triclinic CrGe2F6 in P-1 by r2SCAN+rVV10 => largest spin moment on one atom 3.748 μB
cubic intermetallic FeAl in Pm-3m by DFT (PBEsol) => theoretical band gap 0.0 eV; vs expt.: band gap = 0 eV (metallic, no gap)
orthorhombic barium strontium titanium oxide (BaSr3Ti4O12) in Amm2, on the lattice of BaSr3Zr4O12 by DFT (PBEsol) (remark: doubtful) => hole mass (harmonic mean over directions) 1.343 m_e
monoclinic K4Te3Se in Pm by hybrid DFT (HSE06) => theoretical smallest direct gap 1.624 eV, median energy of the optical transitions 5.399 eV
monoclinic TaBiBa2O6, -4.5% uniaxial strain along [010], other dimensions held by hybrid DFT (HSE06) (remark: doubtful: two programs disagree under PBEsol) => energy relative to the unstrained cell 24.65 meV/atom
rhombohedral Po3Sb2 in R-3m by PET-MAD-S 1.6+D3(BJ) (machine-learned potential) (remark: without LO-TO splitting) => highest zone-center phonon 139 cm⁻¹
cubic scandium titanium oxide (Sc3TiO) in Pm-3m, on the lattice of Sc3SnO by DFT (r2SCAN) => mean distance to the nearest neighbour 2.401 Å, mean distance from the Ti site to its 12 nearest neighbours 3.135 Å
tetragonal intermetallic MgSc2Fe in P4/mmm, +2% biaxial strain in the (001) plane by DFT (r2SCAN) => lattice constant a 3.215 Å, lattice constant c 7.597 Å, density 3.596 g/cm³, mean distance to the nearest neighbour 2.833 Å, shortest distance from Sc to its first shell of neighbours 2.706 Å, longest distance from Sc to its first shell of neighbours 3.257 Å
monoclinic B2Br3I3 in Pm, at 4 GPa by r2SCAN+D3(BJ) => theoretical band gap 2.7 eV
tetragonal sodium uranium oxide (Na4UO5) in I4/m, +2.25% uniaxial strain along [001] by DFT (PBEsol) => theoretical band gap 2.2 eV
monoclinic Al2In3Sb3P2 in C2/m by PET-MAD-S 1.6 (machine-learned potential) => shear modulus (Hill average) 24.24 GPa, Young's modulus (Hill average) 64.43 GPa, Poisson's ratio (Hill average) 0.329, longitudinal speed of sound in a polycrystal 4.005 km/s, transverse speed of sound in a polycrystal 2.022 km/s, elastic Debye temperature 236.9 K
Ga8Se5S3 in P3m1, -1% biaxial strain in the (0001) plane by PET-MAD-S 1.6+D3(BJ) (machine-learned potential) => volume 23 Å³ per atom